First-principles data

When RbCo2F6 [Imma] is calculated with PBE+U, the maximum site-projected spin moment is 3.240 μ_B.
We ran PBE on AgCrS2 [R3m] (+2% biaxial strain in the (0001) plane) and found that its maximum site-projected spin moment is 3.258 μ_B, its strain-induced change in total energy is 5.328 meV/atom and its average in-plane stress (tensile positive) is 2.256 GPa. When AgCrS2 (R3m) is measured, the ordered moment is 2.66 μB (for Cr, at 1.5 K, by neutron diffraction, on a powder).
When Fe [Fm$\bar{3}$m, #225] is calculated with PW91 (remark: doubtful), the maximum site-projected spin moment is 0.463 μ_B. When Fe (γ (fcc)) is measured, the ordered moment is 0.7 μB (for Fe, precipitates in fcc copper, 1.5-4.6 K, neutron diffraction).
When Co$_2$VO$_3$F$_3$ [Pmn2$_1$, #31] is calculated with PBE+U, the maximum site-projected spin moment is 2.740 μ_B.
When GdLaRh2Hg4 [Cmcm] is calculated with PBE+U, the maximum site-projected spin moment is 6.920 μ_B.
We ran mBJ on CdCoTe$_2$ [P$\bar{4}$m2, #115] and found that its maximum site-projected spin moment is 2.402 μ_B.
We ran PBEsol on hexagonal BaVSe$_3$ (ε$_{biax}$ = +2% in the (0001) plane, all other strains zero) (remark: doubtful: the k-mesh, or the interpolation on it, may be too coarse) and found that its maximum site-projected spin moment is 1.032 μ_B.
When CoZnO$_2$ [Cm, #8] is calculated with PBE+U, the maximum site-projected spin moment is 2.532 μ_B.
We ran r2SCAN on LiNiSnO$_4$ [Imma, #74] and found that its maximum site-projected spin moment is 0.920 μ_B.
When CrNbS$_2$O$_{10}$ [P4, #75] (under uniaxial strain of +3% in the [100] direction) is calculated with PBE, the maximum site-projected spin moment is 2.410 μ_B.
We ran r2SCAN on Rb$_2$Li$_3$MnO$_4$ [Ibam, #72] and found that its maximum site-projected spin moment is 3.530 μ_B.
We ran PBE+D3(BJ) on the lead manganese iodide PbMnI4 [R-3m] and found that its maximum site-projected spin moment is 4.472 μ_B.
We ran PBE on LiSrTiH6 [F-43m] and found that its maximum site-projected spin moment is 0.523 μ_B.
When CoNiC2O6 [R-3] is calculated with vdW-DF-cx, the maximum site-projected spin moment is 2.521 μ_B.
We ran r2SCAN on KPtCoF$_5$ [Imma, #74] and found that its maximum site-projected spin moment is 2.740 μ_B.
We ran rev-vdW-DF2 on CrGaS2I2 [Pmm2] and found that its maximum site-projected spin moment is 2.830 μ_B.
When Sr$_2$MnNiO$_6$ [P4/mmm, #123] is calculated with HSEsol, the maximum site-projected spin moment is 2.717 μ_B.
When HfVO$_4$ [Cmmm, #65] (under uniaxial strain of +0.8% in the [100] direction) is calculated with r2SCAN+rVV10, the maximum site-projected spin moment is 1.013 μ_B.
We ran PBE+U on GdNiCu$_8$Ge$_2$ [I4$_1$/amd, #141] and found that its maximum site-projected spin moment is 6.920 μ_B.
We ran HSE06 on Na$_4$CuPdF$_8$ [P$\bar{1}$, #2] ((100) plane strained biaxially by -1.6%) and found that its maximum site-projected spin moment is 0.812 μ_B.
When Nd$_2$FeO$_4$ [I4/mmm, #139] is calculated with r2SCAN, the maximum site-projected spin moment is 3.067 μ_B.
When ordered Cd$_2$MnS$_{1.5}$Se$_{1.5}$ [P3m1, #156] (cell parameters taken from Cd$_4$Zn$_2$S$_3$Se$_3$) is calculated with PBE, the maximum site-projected spin moment is 4.761 μ_B.
We ran AM05 on BeCo2O3 [Imm2] and found that its maximum site-projected spin moment is 2.137 μ_B.
When EuHgSnS$_4$ [Pnn2, #34] is calculated with PBE+U, the maximum site-projected spin moment is 6.730 μ_B.